DFT results

| Compound | Space group | System | expt. | Method | Remark | Result |
|---|---|---|---|---|---|---|
| Cd2SeTe | P3m1 | - | - | PBE+rVV10L | doubtful: the gap is so narrow that the bands may be crossed or inverted | theoretical band gap 0.1 eV |
| bct Sn | I4/mmm | started as Immm | - | optB88-vdW | doubtful: it includes the strain energy of another functional's geometry | energy relative to the β-tin structure 37.65 meV/atom |
| SnHfSi2O8 | Imm2 | +1.6% biaxial strain in the (001) plane, other dimensions held | - | HSE06@PBE | - | theoretical smallest direct gap 4.609 eV |
| InGa2Bi3 intermetallic | P3m1 | - | - | MS2 | doubtful: it includes the strain energy of another functional's geometry | formation energy 0.1 eV/atom |
| WSSe | P3m1 | - | WSSe (alloy, P63/mmc): optical gap 1.77 eV (1 layer, micro-photoluminescence peak) | PBE+D3(BJ) | - | theoretical smallest direct gap 0.770 eV |
| CoPd intermetallic | R-3m | - | - | DFT-PBE | - | formation energy 0.1 eV/atom |
| mercury zinc sulfide (HgZn3S4) | Pm | - | - | DFT (r2SCAN) | - | volume 21 Å³/atom |
| zirconium tungsten carbide (ZrWC) | P3m1 | - | - | DFT-PBE | - | lattice constant a 3.144 Å; lattice constant c 5.081 Å; density 10.96 g/cm³; mean distance to the nearest neighbour 2.198 Å |
| WC-type NbN | P-6m2 | - | NbN (δ, cubic, Fm-3m): band gap 0 eV (a metal, no gap) | LDA+SOC | - | theoretical band gap 0.0 eV |
| magnesium cadmium sulfide (MgCdS2) | R-3m | -1.6% uniaxial strain along [11-20] | - | HSE06@PBE | - | theoretical band gap 2.3 eV |
| CoAsO3 | R3c | +3% biaxial strain in the (0001) plane, other dimensions held | - | DFT-PBEsol | - | energy relative to the unstrained cell 18.74 meV/atom; mean in-plane stress, positive in tension 9.140 GPa; density of states within about 0.2 eV of the Fermi level 0.343 states/eV per atom |
| titanium vanadium silicide (Ti3VSi8) | C222 | -1% biaxial strain in the (001) plane | - | DFT-PBEsol | - | theoretical band gap 0.0 eV |
| magnesium scandium niobium oxide (Mg4ScNbO8) | I-4 | on the lattice of Mg4AlNbO8 | - | DFT-PBE | - | mean distance to the nearest neighbour 1.896 Å; mean distance from the Sc site to its 4 nearest neighbours 1.963 Å |
| Ti2Re2Se7Te | Pm | - | - | PBE+D3(BJ) | - | formation energy -0.6 eV/atom |
| chalcopyrite AgAlSe2 | - | - | volume 23.83 Å³/atom (diffraction) | CHGNet 0.3.0+D3(BJ) (machine-learned potential) | doubtful: it relaxed to a cell whose proportions differ from the given one's by over 8% | volume 24 Å³/atom |
| WMo3S3Te5 | Pm | at 3 GPa | - | rev-vdW-DF2 | - | volume 22 Å³/atom |